DFT results

Experimentally, Ba3O9Y4 (R3) has a band gap of 5.59 eV (powder, diffuse reflectance). PBE0-1/3 predicts that Ba3O9Y4 in #148 has a computed band-gap energy of 6.45 eV.
DFT (r2SCAN) predicts that BaMnSb in #129 (remark: not the ground state) has a volume of 30.2 A^3/atom.
mBEEF predicts that BaHHgP in #129 has a volume of 22.8 A^3/atom.
MACE-MPA-0+D3(BJ) (machine-learned potential) gives Si2Sb2Te5Se in P1 a bulk elastic modulus of 20 GPa.